Calculated properties

Task: estimate the DFT-r2SCAN result for the (111) face of L12 TiPt₃ (Pm3̄m) (6.8 Å thin film).
Answer: mean nearest-neighbour (NN) spacing 2.702 Å, separation of the film's two opposite outermost atomic planes 4.471 Å and min. internuclear distance 2.694 Å

Q: What does rev-vdW-DF2 give for a sheet of PbNiI₄ (C2/m) (2L)?
A: The mean nearest-neighbour (NN) spacing is 2.861 Å, the thickness between the outermost atoms is 10.08 Å and the mean interlayer distance is 6.561 Å.

Task: estimate the SevenNet-0 (machine-learned potential) result for VW₂Si₆ (Fmmm).
Answer: bulk modulus B0 219 GPa

Q: What does DFT-PBEsol give for MgTaNbO₆ (P4̄2₁m)?
A: The atomic volume is 11.4 Å³/atom.

Q: What does PBE+D3(BJ) give for substitutional Sn on the In site (Sn_In) in ordered In₀.₂₅Ga₀.₇₅Te (P3m1) (1 out of 4)?
A: The cell parameter a is 4.125 Å, the unit-cell parameter c is 16.89 Å, the average of the 4 shortest interatomic distances from the doping site is 2.834 Å and the per-atom volume change ΔV/V0 is -0.001 %.

Task: estimate the PBE+D3(BJ) result for a sheet of ordered In₀.₅Ga₀.₅Se (R3m) (2L) (remark: doubtful).
Answer: ionization energy 5.75 eV

Q: What does DFT-PBEsol give for S substituting for As in In3P2As (I-4m2) (1 in 5)?
A: The energy of substitution is 0.03 eV.

Q: What does DFT-PBEsol give for hcp Cd?
A: The atomic volume is 20.5 Å³/atom.
As measured, Cd (P63/mmc) has a volume of 21.59 Å³/atom (diffraction).